As4SO7 (P-1) | HSE06+D3(BJ) | computed min. direct gap: 4.446 eV
C₂₀H₁₆ (P-1, no. 2), at 3 GPa | HISS | computed min. direct gap: 3.909 eV | mh* (harmonic average over directions): 2.165 m_e
4H-tin disulfide (P6₃mc, no. 186), +2% uniaxial strain along [11-20] | DD-r2SCANH | computed min. direct gap: 2.737 eV | median of the optical transition energies: 6.854 eV [measured: unstrained SnS2 (CdI2 type (C6), P-3m1): smallest direct gap 2.88 eV (direct transition, optical absorption)]
Mg3SnSi2O8 (C2/m), -1% biaxial strain in the (100) plane | evGW0@PBEsol | computed min. direct gap: 4.265 eV
NaCuHgSiS4 (I-4) | DFT-HSE06 | computed min. direct gap: 1.979 eV
silica (I4₁/amd, no. 141) | DFT-r2SCAN | computed min. direct gap: 7.942 eV [measured: SiO2 (P42/mnm): optical gap 8.75 eV (single crystal, 290 K, optical absorption threshold)]
Ga₅InB₂P₈ (R3m, no. 160), -1.6% uniaxial strain along [0001] | DFT-HSE06 | computed min. direct gap: 0.787 eV
Zn₃MgSTe₃ (Amm2, no. 38), +1% uniaxial strain along [100] | TPSSh | computed min. direct gap: 1.301 eV